First-principles data

PW91 gives a sheet of Mo2S3Se a calculated Eg of 1.7 eV.
HSE06@PBE predicts that h-MgO (P63/mmc) has a calculated Eg of 5.0 eV. When MgO (rock salt, Fm-3m) is measured, the band gap is 7.7 eV.
HSE06@PBE gives Ag2TaNbO6 (R3) a calculated Eg of 3.7 eV.
revPBE+D3(BJ) predicts that GeSi3C3Sn (P3m1) (+1% strain along [1-100], no Poisson relaxation) has a calculated Eg of 0.0 eV.
PBE0@PBE gives WMo3Se8 (P-6m2) a calculated Eg of 2.0 eV.
PBE0 gives matlockite (PbFCl) (P4/nmm) (at 4 GPa) a calculated Eg of 5.2 eV. As measured, PbFCl (P4/nmm) at ambient pressure has a band gap of 5.2 eV (single crystal, reflection spectroscopy).
PBE+D3(BJ) predicts that Cs2CdSe2O6 (R-3m) has a calculated Eg of 3.8 eV.
PBE+D3(BJ) gives WSeS (P-6m2) a calculated Eg of 0.6 eV. Measurements on WSeS (P3m1) find an optical gap of 1.89 eV (film, 1 layer, 4 K, reflectance contrast and photoluminescence).
PBEsol predicts that ordered K0.5Li0.5S (P63/mmc) has a calculated Eg of 1.6 eV.
PBEsol gives ordered YIn0.5Ga0.5O3 (R3) (lattice parameters set to Sc2InGaO6 values) a calculated Eg of 3.4 eV.
LDA gives BaPbOS (R3m) a calculated Eg of 1.8 eV.
LDA predicts that LiFeSbO4 (Pnma) (remark: not the ground state) has a calculated Eg of 0.0 eV.
HSE03 gives Cd2Sn2AsP3 (Cm) a calculated Eg of 0.2 eV.
PBEsol gives Ga4Al2SbPAs4 (C2) (+1% biaxial strain in the (001) plane) a calculated Eg of 0.5 eV.
PBE gives ScNbP2Cl2 (P-6m2) a calculated Eg of 0.0 eV.
r2SCAN+D3(BJ)-ATM gives NaLiGa2Se4 (C2221) (+1% uniaxial strain along [010]) a calculated Eg of 2.4 eV.